Computed values

formula, symmetry, system, observed, theory, remark, result
tetragonal Ag4 Np1 O5, I4/m, -, -, DFT (PBEsol), -, ρ_calc 8.797 g/cm^3; mean nearest-neighbour (NN) spacing 2.149 Å; cell length a 8.324 Å; cell length c 4.078 Å; average Ag-site bond length (6 nearest neighbors) 2.623 Å
orthorhombic Ga1 In2 N4 Y1, Amm2, -, -, DFT (PBEsol), doubtful: the gap is so narrow that the bands may be inverted, electron effective mass m* 0.08 m_e
t-tellurium, -, -, "density = 6.2 g/cm³ (trigonal, 298 K), a = 4.45, c = 5.93 Å (α)", DFT (PBEsol), -, ρ_calc 6.611 g/cm^3; mean nearest-neighbour (NN) spacing 2.906 Å; cell length a 4.319 Å; cell length c 5.953 Å; average Te-site bond length (6 nearest neighbors) 3.201 Å
trigonal Cr1 Hf1 N3 V1, P3m1, -, -, SOGGA11, -, total magnetic moment per atom 0.38 μ_B/atom
Hf2ZrSe4Te2, Cm, -, -, HSE06+D3(BJ), -, computed band gap 0.39 eV
CdMg2ZnS4, P3m1, -, -, SevenNet-l3i5 (machine-learned potential), -, c44 16.51 GPa; ν_VRH 0.349; longitudinal sound velocity v_l (polycrystalline) 5.104 km/s; transverse sound velocity v_t of the polycrystalline aggregate 2.456 km/s; Debye temperature (elastic) 288.6 K
rhombohedral Ba1 Cu1 Ge2, R-3m, -, -, TM, -, average DOS within approximately ±0.2 eV of the Fermi level 0.350 states/eV per atom; average v_F 6.384 10⁵ m/s
Gd3YCd12, P-6m2, -, -, DFT (PBEsol), -, computed band gap 0.00 eV
rhombohedral Ag3 F7 Ge1, R3m, -, -, DFT (PBEsol), -, cell length a 7.081 Å; cell length c 9.824 Å; ρ_calc 6.180 g/cm^3; mean nearest-neighbour (NN) spacing 2.053 Å; shortest Ag nearest-neighbour distance 2.436 Å; maximum distance from Ag to its first-shell neighbors 2.555 Å
rhombohedral Ag1 Ba1 Ga1 Mg1, R3m, +2.4% uniaxial deformation along [0001], -, PET-OMAD-S (machine-learned potential), -, strain energy per atom 1.836 meV atom⁻¹; uniaxial tensile stress (negative in compression) 0.904 GPa
orthorhombic Co1 Ni1 Ru1 Si6, Imm2, -, -, DFT (PBEsol), -, average DOS within approximately ±0.2 eV of the Fermi level 0.343 states/eV per atom
tetragonal Al3 Nb1 Ru2, P4/mmm, shear strain of +3.38% between the [001] and [100] directions, -, HSE06 hybrid DFT, -, computed band gap 0.00 eV
trigonal Ge1 Si2, P-3m1, +1.2% (0001) biaxial strain, -, r2SCAN meta-GGA, -, strain energy per atom 3.928 meV atom⁻¹; half-trace of the in-plane stress tensor (compression negative) 2.564 GPa
D019 Fe3Ge, P63/mmc, moments aligned in the same direction, "Fe3Ge (hexagonal kagome, Mn3Sn type, P63/mmc): ordered moment = 2 μB (for Fe)", r2SCAN meta-GGA, -, average DOS within approximately ±0.4 eV of the Fermi level 0.573 states/eV per atom; spin polarization near the Fermi level -28.48 %; maximum spin magnetic moment on a single atom 2.691 Bohr magnetons
trigonal Al3 Co1 Ni1, P3m1, -, -, DFT (PBEsol), without LO-TO splitting, ω_max(Γ) 383 cm-1
Pb3SnCd2S6, P-3m1, -, -, r2SCAN meta-GGA, doubtful, electron effective mass m* 0.27 m_e
tetragonal Mn1 Na2 Se4 Si1, P-4, +1% (100) biaxial strain, -, TASK, -, total magnetic moment per atom 0.00 μ_B/atom
monoclinic C26H10F4S4, P21/c, pressure: 1.5 GPa, -, GAM, "doubtful: the k-points may have missed a band edge, or a crossing of bands", orientationally averaged effective hole mass (harmonic average) 4.581 m_e
tetragonal Fe1 Mn4 Pd4 Pt1, P4mm, lattice fixed to that of Mn4FePtNi4, -, HISS, -, computed band gap 0.00 eV
orthorhombic Ga1 Pt6 Ta1, Amm2, -, -, MACE-MPA-0 (machine-learned potential), -, transverse sound velocity v_t of the polycrystalline aggregate 2.070 km/s; Debye temperature (elastic) 277.3 K
triclinic Ba2 H1 I1 O1, P-1, "P-1 configuration, 43% heteroatomic pairs", -, r2SCAN meta-GGA, -, relative energy vs. C2/m ordering -5.174 meV atom⁻¹
orthorhombic C26H18N4Ni, Cmc21, pressure: 4 GPa, -, rVV10, -, computed lowest direct band-gap energy E_dir 1.110 eV
post-perovskite MgGeO3, Cmcm, -, "MgGeO3 (Pbca): optical gap = 5.68 eV (polycrystal, 295 K, diffuse reflectance)", r2SCAN meta-GGA, -, computed lowest direct band-gap energy E_dir 3.625 eV
orthorhombic Fe1 N2 Zr4, Cmcm, non-spin-polarized, -, DFT (PBEsol), -, average DOS within approximately ±0.4 eV of the Fermi level 0.553 states/eV per atom; energy relative to the ferromagnetically initialized state 0.43 meV per Fe atom